Calculated properties

Crystal	Symmetry	Case	Method	Result	expt.
FeGe2	I4/mcm	compare: elements	DFT (LDA)	volume V calculated within the local density approximation (LDA) 13.34 Å3/atom; E$_{form}$ calculated within the LDA -0.128 eV atom⁻¹; maximum local magnetic moment (LDA) 1.15 Bohr magnetons	-
MgHg2	I4/mmm	compare: mixture	DFT (LDA)	volume V calculated within the local density approximation (LDA) 20.23 Å3/atom; E$_{form}$ calculated within the LDA -0.247 eV atom⁻¹	volume = 21.60 Å³/atom (diffraction), formation enthalpy = -60.5 kJ/mol (298 K, Knudsen effusion mass spectrometry)